First-principles data

* HgF2 (Fm-3m, No. 225): PBEsol wavenumber of the lowest-lying optical phonon at the Brillouin zone centre (negative if imaginary) 192.9 cm⁻¹
* calcite CaCO3, +1.5% uniaxial strain along [0001]: r2SCAN reciprocal of the direction-averaged inverse hole effective mass 2.631 m_0
* 2H-SiC, at 4 GPa: PBEsol (remark: without LO-TO splitting) top zone-centre optical mode 845 cm⁻¹; vs experiment: SiC (3-layer polytype, F-43m) at ambient pressure: highest zone-centre phonon = 795 cm⁻¹ (Raman)
* L12 YPt3 (Pm-3m, No. 221): rev-vdW-DF2 (remark: without LO-TO splitting) top zone-centre optical mode 197 cm⁻¹
* InScAl2N4 (I-4, No. 82): PET-MAD-S 1.6 (machine-learned potential) atomic volume 12.5 Å³ per atom
* rocksalt CaSe, +2.4% biaxial strain in the (001) plane: GW (G₀W₀@PBE) computed band-gap energy 3.68 eV; vs experiment: unstrained CaSe (NaCl structure, Fm-3m): band gap = 3.85 eV (2 K, indirect, X-Gamma)
* wurtzite BeS: PET-OMAD-S (machine-learned potential) elastic constant C44 53.34 GPa, polycrystalline Poisson's ratio ν (Hill average) 0.219, polycrystalline P-wave velocity 8.582 km/s, polycrystalline shear wave velocity 5.148 km/s, Debye characteristic temperature from elastic data 700.2 K
* cubic ReO3 (Pm-3m): PET-OMAD-S (machine-learned potential) atomic volume 13.2 Å³ per atom; vs experiment: volume = 13.02 Å³/atom (diffraction)